Computed values

With GGA-PBEsol, we obtain for B5N4P (space group I-4m2) a computed smallest direct gap of 1.161 eV.
With HSE12s+SOC, we obtain for Cs2RbPF6 (space group Fm-3m) (in the unit cell of Cs2RbAsF6) a computed smallest direct gap of 5.254 eV.
Calculations on yttrium oxide (space group Pbcn) (at a pressure of 5 GPa) with HSE yield a computed smallest direct gap of 6.035 eV. Experiment gives Y2O3 (Ia-3) at ambient pressure a band gap of 5.6 eV (approximate value).
With DD-r2SCANH, we obtain for LaLuV2O8 (space group I-4m2) ((001) biaxial strain, ε = +0.5%) a computed smallest direct gap of 5.573 eV.
With mBEEF, we obtain for Ga2Al2P3Sb (space group R3m) a computed smallest direct gap of 0.487 eV.
Calculations on Ga3AlN4 (space group Amm2) (+3% uniaxial strain along [001], other dimensions held) with DD-PBE0 yield a computed smallest direct gap of 3.328 eV. In experiments on Ga3AlN4 (alloy, P63mc), the band gap is 3.95 eV (film, 106 nm, 300 K, spectroscopic ellipsometry).
With HSE, we obtain for Na2AgRhCl6 (space group R3) a computed smallest direct gap of 3.533 eV.
With GGA-PBEsol, we obtain for AlBP2 (space group R3m) a computed smallest direct gap of 1.455 eV.
With vdW-DF3-opt2, we obtain for K2AgSbO4 (space group I-4) ((001) plane strained biaxially by +2%, remaining dimensions unchanged) a computed smallest direct gap of 0.747 eV.
Calculations on Sr2PbS4 (space group P21/m) (on the lattice of Sr2GeS4) with DFT-LDA yield a computed smallest direct gap of 0.429 eV.
With CAM-B3LYP, we obtain for ScGe2NbO6 (space group Amm2) a computed smallest direct gap of 7.123 eV.
With r2SCANh, we obtain for barium nickelate (space group P63mc) a computed smallest direct gap of 2.755 eV.
With TPSS, we obtain for Ag2GaAlS4 (space group I-4) a computed smallest direct gap of 1.694 eV.
With HSE, we obtain for Na2Ga2OSe3 (space group C2) (uniaxial strain ∥ [010]: -0.5%) a computed smallest direct gap of 3.014 eV.
Calculations on Au2ZnSiTe4 (space group I-4) with HSE yield a computed smallest direct gap of 0.634 eV.
With GGA-PBEsol, we obtain for Na2TiTeO6 (space group R3) ((0001) biaxial strain, ε = -2.4%) a computed smallest direct gap of 2.879 eV.